SnVS4(001) surface in P2_1/c, monoclinic, 12.4-Å-thick slab by HSE06 (remark: doubtful) -> vacuum work function 5.06 eV
Pd2Pt4Nb(110) surface in C2/m, monoclinic, 10.7-Å-thick slab by optPBE-vdW -> vacuum work function 5.29 eV
GaInCu6 in P-6m2, hexagonal, Ga_Cu^0 (site 2 of 2), 24-site supercell by PBEsol -> electronic density of states near the Fermi level (within about 0.4 eV) 0.300 states/eV per atom
ZrCuGa in F-43m, (110) surface, 6.3 Å film by LDA (remark: doubtful: it includes the strain energy of another functional's geometry) -> γ_surf 2.19 J m⁻²
Pt2STe3 in C2/m, monoclinic, atomically thin sheet, layer count 2 by r2SCAN+D3(BJ)-ATM+SOC -> vacuum work function 4.57 eV
GaAlZr6Se2 in Amm2, orthorhombic by LDA -> electronic density of states near the Fermi level (within about 0.4 eV) 0.643 states/eV per atom
Cd3MgSTe3(11-20) surface in P3m1, trigonal, 8.9-Å-thick slab by HSE06 -> γ_surf 0.18 J m⁻²
Hf8C2N3(110) surface in C2/m, monoclinic, 11.0-Å-thick slab by r²SCAN -> electronic density of states near the Fermi level (within about 0.2 eV) 0.593 states/eV per atom
V4MnAl in P4/mmm by PBEsol -> B_0 193 GPa
HfBaAs2 in C2/m, monoclinic by PET-OMat-S (machine-learned potential) -> B_0 65 GPa
Al2Mg2Se3Te2 in P-3m1, trigonal by DD-r2SCANH -> calculated largest E_g near the Fermi energy 3.166 eV, calculated energy gap between occupied and unoccupied states 3.166 eV
Rb2CaZn2S4 in C2/m by r2SCAN+D4 (remark: doubtful) -> directionally averaged hole effective mass (harmonic mean) 1.013 m_0
CuAu2Ca2(100) surface in Immm, orthorhombic, 8.4-Å-thick slab by MACE-MPA-0 (machine-learned potential) -> γ_surf 0.75 J m⁻²
SnGa2Mg3O8 in Cm, monoclinic, V_Ga^0 (site 2 of 2), 28-atom cell, μ_i = μ_i(pure element) by mBEEF (remark: doubtful: it includes the strain energy of another functional's geometry) -> defect formation energy 8.90 eV
IrLi2Si3(10-10) surface in P6_3/mmc, hexagonal, 8.6-Å-thick slab by HSE12 (remark: doubtful: it includes the strain energy of another functional's geometry) -> γ_surf 1.04 J m⁻²
SnTe in Pnma, orthorhombic, atomically thin sheet, 1 ML by r²SCAN -> calculated smallest valence-to-conduction band gap at the same k-point 0.964 eV; vs measured: SnTe (ferroelectric distorted rock salt, 1 unit cell thick, Fm-3m): band gap = 1.5 eV (few layers, film, 0.63 nm, (001) face, 4.7 K, scanning tunneling spectroscopy)